Simulation summary

gray tin (Sn) (+1.5% biaxial strain in the (001) plane) was studied in GGA-PBE, where its average volume per atom equals 37.5 A^3/atom. In experiments on unstrained Sn (Fd-3m), the volume is 34.19 Å³/atom (diffraction).

Within GGA-PBE, MgZnO2 (space group P-4m2) (-1.6% biaxial strain in the (100) plane) is found to have an average volume per atom of 12.0 A^3/atom.

Na (space group Im-3m) was studied in EAM (force field), where its average volume per atom equals 39.5 A^3/atom. Experimentally, it has a volume of 37.71 Å³/atom (5 K, diffraction).

Within MACE-MPA-0 (machine-learned potential), GeMg2 (space group I4/mcm, #140) is found to have an average volume per atom of 20.7 A^3/atom.

Within LDA, Ni2Si2Zr (space group I4/mmm, #139) is found to have an average volume per atom of 13.1 A^3/atom. As measured, Ni2Si2Zr (I4/mmm) has a volume of 13.61 Å³/atom (diffraction).

Within r²SCAN, BN (space group F-43m) (at 6 GPa) is found to have an average volume per atom of 5.8 A^3/atom. Measurements on BN (F-43m) at ambient pressure find a volume of 5.91 Å³/atom (diffraction).

Within GGA-PBEsol, SnSi3 (space group P-4m2) is found to have an average volume per atom of 23.2 A^3/atom.

Within GGA-PBEsol, GeHf2 (space group I4/mcm, #140) (+1.2% biaxial strain in the (001) plane) is found to have an average volume per atom of 19.1 A^3/atom.